Calculations on a 2D form of monoclinic molybdenum rhenium selenide MoReSe4 (Cm) (1 ML) with PBE+D3(BJ) yield a WF of 4.32 eV.
With PBE, we obtain for a 2D form of SnZrS2Te2 a WF of 5.36 eV.
With PBE, we obtain for the (111) surface of cubic Mg-Cd compound Mg3Cd (Pm-3m) (10.0 Å thick) a WF of 3.90 eV.
Calculations on a sheet of Fe2SeS with PBE (remark: doubtful) yield a WF of 4.60 eV.
With PBE, we obtain for the (10-10) surface of NiAs-type MoN (5.0 Å thick) a WF of 4.95 eV. Experiment gives MoN (phase not stated) a work function of 5.33 eV (capacitor top electrode material).
Calculations on the (010) surface of monoclinic PbSnSi4Ge6 (Cm) (18.3 Å thick) with PBE yield a WF of 4.42 eV.
Calculations on the (010) surface of orthorhombic platinum nickel silicide PtNiSi2 (Pmc21) (17.2 Å thick) with LDA yield a WF of 4.97 eV.
With PBE, we obtain for the (110) surface of cubic Ta (Im-3m) (11.6 Å thick) a WF of 4.94 eV. Experiment gives it a work function of 4.8 eV (bcc, (110) face).